First-principles data

- palladium (Pd) (Im-3m): SCAN computed bandgap 0.00 eV; vs experiment: Pd (Fm-3m): band gap = 0 eV (a metal, no gap)
- GaAlP2 (R3m), uniaxial [1-100] strain of +1.5%: PBE mean transverse normal strain -0.340 %
- Pb3Sn2O7 (Cmcm): mBJ hole effective mass mh* harmonically averaged over directions 2.598 m0
- body-centered cubic tungsten: RPBE volume per atom 16.3 Å³ per atom; vs experiment: volume = 15.85 Å³/atom (298 K, diffraction)
- gallium(III) nitride (GaN) (P63/mmc): rev-vdW-DF2 (remark: without LO-TO splitting) highest-frequency Γ mode without LO–TO splitting 714 cm⁻¹; vs experiment: GaN (F-43m): highest zone-centre phonon = 552 cm⁻¹
- boron arsenide (BAs) (P63mc), with the lattice vectors of BP: MACE-MPA-0+D3(BJ) (machine-learned potential) compression modulus 351 GPa; vs experiment: unstrained BAs (cubic, F-43m): bulk modulus = 142 GPa (single crystal)
- Sb7As (R3m): PBE (remark: without LO-TO splitting) highest-frequency Γ mode without LO–TO splitting 171 cm⁻¹
- TaMoSe4 (P-6m2), (0001) biaxial strain, ε∥ = +3%, ε⊥ = 0: PBE+D3(BJ) D(E) averaged from about 0.2 eV below to about 0.2 eV above EF 0.437 states/eV per atom, E_strained − E_unstrained 23.91 meV/atom, average in-plane normal stress (+ tensile, − compressive) 5.986 GPa
- LuPtSn (P-62m), +2% isotropic strain within the (0001) plane: r2SCAN a 7.554 angstrom, cell parameter along the c axis 3.829 angstrom, mass per unit volume 12.87 g/cm3, mean nearest-neighbour (NN) spacing 2.856 angstrom, shortest Lu–neighbor distance in the first coordination shell 2.999 angstrom, longest Lu bond length in the first coordination shell 3.278 angstrom; vs experiment: unstrained LuPtSn (Fe2P type, P-62m): a = 7.382, c = 3.902 Å
- germanium diselenide (GeSe2) (P-3m1): PBE+D2 computed bandgap 0.00 eV; vs experiment: GeSe2 (amorphous): optical gap = 2.2 eV (optical absorption)
- GaB2N2P (P3m1): LDA (remark: doubtful: it includes the strain energy of another functional's geometry) formation energy per atom -0.64 eV per atom
- ilmenite-type MgSnO3 (R-3), at 3 GPa: r2SCAN computed Eg^dir 3.734 eV
- ScTaSbP (P-6m2), -1.2% uniaxial strain along [1-100]: PBEsol a 3.633 angstrom, cell parameter along the c axis 13.30 angstrom, mass per unit volume 8.204 g/cm3, mean nearest-neighbour (NN) spacing 2.587 angstrom, shortest Ta–neighbor distance in the first coordination shell 2.467 angstrom, longest Ta bond length in the first coordination shell 2.475 angstrom
- Ta3VO8 (P2/m), -2% isotropic strain within the (001) plane: r2SCAN D(E) averaged from about 0.4 eV below to about 0.4 eV above EF 0.318 states/eV per atom, DOS spin polarization near EF 35.36 %, highest spin magnetic moment among all atomic sites 2.207 μB, average in-plane normal stress (+ tensile, − compressive) -4.455 GPa
- TiVW2 (P2/m): PBE ΘD (elastic) 301.6 K
- PbZnSe2 (P3m1): PET-MAD-S 1.6 (machine-learned potential) minimum optical phonon frequency ω_min at the Γ point (imaginary modes negative) -38.16 cm⁻¹